DFT results

Formula, Symmetry, System, Theory, Remark, Electron affinity χ [eV], experiment
GeSi₂ (112̄0) surface, P3m1, 7.8 Å layer with hydrogen surface passivation, DFT (PBE), -, 3.19, -
MgZnCl₄, C2/m, "2D slab, 1L nanosheet", PBE+D3(BJ), -, 3.33, -
Ge₂BiSb₃Te₈, Pm, "2D slab, 1L nanosheet", HSE06@PBE, doubtful, 4.63, -
GeCrTe₃, -, "neutral vacant Te site in a sheet, supercell of 30 atoms", HSE06 hybrid DFT, doubtful, 5.14, -
zinc-blende ZnS, F-43m, "(110) surface, 5.7 Å film", DFT (PBEsol), -, 3.70, "electron affinity = 3.8 eV ((110) face, photoemission ionisation energy minus band gap)"
MoSi₃C₄ (112̄0) surface, P3m1, thickness t = 4.6 Å, r2SCAN meta-GGA, -, 4.97, -
ZrPtS2Se2, -, "I substituting for S (next to 1 Pt and 2 Zr) in a sheet, 8.33% I", DFT (PBE), doubtful, 5.29, -
SnGeSi₄ (112̄0) surface, P3m1, 6.1 Å layer with hydrogen surface passivation, DFT (PBE), -, 3.37, -
Cd₂HgSSe₂ (100) surface, Imm2, thickness t = 4.3 Å, r2SCAN meta-GGA, -, 4.00, -
SnSb₂Te₄, -, 2D slab, DFT (PBE), -, 4.33, -
WMoO₆, Pmc2₁, "2D slab, 2 ML", HSE06@PBE, doubtful, 7.55, -
RbInTe₂, -, "film, in (101) orientation,, about 8 Å thick, with potassium in place of the outermost rubidium", rVV10, -, 3.52, -
CuInSe₂ (112̄0) surface, R3m, thickness t = 6.1 Å, DFT (PBE), -, 4.64, "CuInSe2 (chalcopyrite, I-42d): electron affinity = 4.58 eV (300 K)"
GeSi₂N₄ (010) surface, P2₁/m, thickness t = 4.5 Å, DFT (PBE), -, 5.31, -
α-SnS, Pnma, "sheet, 1 layer", rev-vdW-DF2, -, 3.33, "SnS (Pnma): electron affinity = 3.65 eV (single crystal, 300 K, XPS and IPES)"
MgSiO₃ (001) surface, C2/m, thickness t = 5.6 Å, PBE+D3(BJ), -, 3.91, -
TiO2(B), C2/m, "(100) surface, 11.6 Å film", DFT (PBEsol), -, 4.38, TiO2 (phase not stated): electron affinity = 4.1 eV (from conduction band minimum versus vacuum)
GeSiO4, C2221, "(110) surface, 5.1 Å film", DFT-LDA, -, 4.17, -
CdHgSe₂ (112̄0) surface, P3m1, thickness t = 8.7 Å, DFT (PBEsol), -, 4.54, -
LiSiNO (100) surface, Pca2₁, thickness t = 7.8 Å, WC, -, 2.50, -
Hf3TiO8, Immm, "(001) surface, 10.0 Å film", HSEsol, -, 4.84, -
wurtzite AlN (101̄0) surface, -, thickness t = 8.1 Å, PBEsol+D3(BJ), -, 3.17, "AlN (wurtzite, P63mc): electron affinity = 1.9 eV (298 K)"
Bi4SeS5, Pm, "sheet, 2 layers", HSE06@PBE, doubtful, 4.93, -
GeTe (001) surface, Pnma, thickness t = 6.4 Å, DFT-LDA, -, 4.23, "GeTe (R3m): electron affinity = 4.2 eV (2e+20 carriers per cm³, from Al-Al2O3-GeTe junction, tunnelling)"
LiCuBr2, P-4m2, "sheet, 4 layers", rSCAN, -, 3.32, -
Si2N2O, Cmc21, "(110) surface, 14.0 Å film", PBE+D3(BJ), -, 2.68, -
wurtzite CdS (112̄0) surface, P6₃mc, thickness t = 10.5 Å, HSE06@PBE, -, 4.18, CdS (P63mc): electron affinity = 4.5 eV (n-type)
Sr₂ZnWO₆ (010) surface, P2₁/c, thickness t = 5.6 Å, PBE0@PBE, -, 1.47, -
SnSi₂Ge₃ (112̄0) surface, P3m1, 4.1 Å layer with hydrogen surface passivation, DFT (PBEsol), -, 3.01, -
TlI (001) surface, Fm3̄m, thickness t = 7.1 Å, HSE06 hybrid DFT, -, 2.36, TlI (Cmcm): electron affinity = 3 eV
InGaAlAs₃ (112̄0) surface, P3m1, thickness t = 4.2 Å, DFT (PBE), -, 3.64, -
beta-GaSe, -, "2D slab, 1L nanosheet", DFT-LDA, -, 4.22, GaSe (phase not stated): electron affinity = 3.35 eV